How well do first-principles methods describe Ba2S3 (I41md)?

Lattice constant a. Calculations give 6.012 Å with r²SCAN, 5.884 Å with GGA-PBEsol and 6.098 Å with GGA-PBE. In the lab it is 6.112 Å (experimental cell quoted from ICSD 70058).

Lattice constant c. Calculations give 15.91 Å with GGA-PBEsol, 16.14 Å with GGA-PBE and 16.11 Å with r²SCAN. Measurements give 15.95 Å (experimental cell quoted from ICSD 70058).

Density. Calculations give 4.45 g/cm³ with vdW-DF-cx, 4.22 g/cm³ with r²SCAN, 4.33 g/cm³ with r2SCAN+U+rVV10, 4.33 g/cm³ with r2SCAN+rVV10, 4.43 g/cm³ with HSEsol, 4.47 g/cm³ with GGA-PBEsol, 4.104 g/cm³ with GGA-PBE and 4.23 g/cm³ with HSE. Measurements give 4.13 g/cm³ (single crystal, X-ray density, X-ray diffraction).